Task: estimate the DFT-r2SCAN result for K2Os2O9 in R-3, rhombohedral.
Answer: volume 17.0 Å³ per atom

Q: What does DFT-PBE give for Zr3Pt3In2Te in Imm2, orthorhombic?
A: The formation energy is -0.88 eV per atom.

Task: estimate the r²SCAN+U fit to orders, mean field result for KCoO2 in I-42d (transition: Néel).
Answer: mean-field Néel temperature by the fit to orders 1131 K

Q: What does r²SCAN+rVV10 give for MnFeSb in P4/nmm, tetragonal?
A: The formation energy is -0.05 eV per atom.

Task: estimate the DFT-r2SCAN result for PaIr2 in Fd-3m, cubic.
Answer: volume 17.8 Å³ per atom

Task: estimate the DFT-r2SCAN result for cadmium metagermanate in C222, orthorhombic.
Answer: calculated least direct gap 2.31 eV

Q: What does DFT-PBE give for FeSn2 in I4/mcm?
A: The magnetic moment is 0.00 μB per atom.

Q: What does DFT-r2SCAN give for RbMnSe2 in I-4m2, tetragonal?
A: The density is 4.36 g/cm³, the energy above competing phases is 135 meV/atom, the cohesive energy is 3.23 eV/atom and the states at Fermi level is 0.43 per eV per atom.

Task: estimate the DFT-r2SCAN result for BaLa2O4 in Fd-3m, cubic (NSP calculation).
Answer: volume 20.6 Å³ per atom

Task: estimate the r²SCAN+rVV10 result for BaAl3(HPO4)(PO4)(OH)6 in Cm, monoclinic.
Answer: formation energy -2.35 eV per atom

Task: estimate the DFT-PBE result for Ti3Co7B2 in R-3m, rhombohedral.
Answer: largest atomic moment 0.95 μB, magnetisation 0.00 T, size of the spin polarisation at Fermi level 0.0 % and lead of parallel spins over the best other order -19 meV per magnetic atom

Task: estimate the r²SCAN+U result for Cr2VF6 in P2_1/c, monoclinic.
Answer: density 3.90 g/cm³

Q: What does DFT-r2SCAN give for LiCr2F6 in C2/c, monoclinic?
A: The largest atomic moment is 3.12 μB, the magnetisation is 0.82 T and the lead of parallel spins over the best other order is 5 meV per magnetic atom.

Q: What does DFT-r2SCAN give for Be2Ga2O5 in C2/c, monoclinic?
A: The shear modulus is 104 GPa and the Young's modulus is 267 GPa.

Task: estimate the r²SCAN+U fit to orders, mean field result for FeCrF7 in Imma (transition: Néel).
Answer: mean-field Néel temperature by the fit to orders 168 K

Q: What does r²SCAN+rVV10 give for Rb2Tl8S5 in C2, monoclinic?
A: The bulk modulus is 21 GPa.

Q: What does DFT-r2SCAN give for ordered Zr0.5Ti0.5Be2 in F-43m, cubic?
A: The volume is 12.2 Å³ per atom.

Q: What does DFT-PBE give for LiMg2MnO4 in Cmce, orthorhombic?
A: The formation energy is -2.27 eV per atom.

Q: What does r²SCAN+rVV10 give for tellurium dioxide in Fdd2, orthorhombic?
A: The volume is 15.4 Å³ per atom.
Measurements on TeO2 (P41212) find a volume of 14.66 Å³/atom (diffraction).

Task: estimate the DFT-r2SCAN result for AgCeNSe in P4/nmm, tetragonal.
Answer: volume 18.9 Å³ per atom

Q: What does DFT-r2SCAN give for Co5Al4Si2 in Immm, orthorhombic?
A: The magnetic moment is 0.00 μB per atom.

Q: What does r²SCAN+U give for manganese(III) fluoride in Pm-3m, cubic?
A: The density is 3.29 g/cm³, the energy above competing phases is 23 meV/atom and the states at Fermi level is 0.13 per eV per atom.
Experiment gives MnF3 (triclinic, distorted rhombohedral, P-1) a density of 3.66 g/cm³ (powder, X-ray diffraction).

Q: What does DFT-HSE06 give for Sr3MnNb2O9 in P-3m1?
A: The band gap by HSE06 is 2.36 eV.

Task: estimate the DFT-r2SCAN result for ordered ReAs0.25P0.75 in R3, rhombohedral.
Answer: volume 14.6 Å³ per atom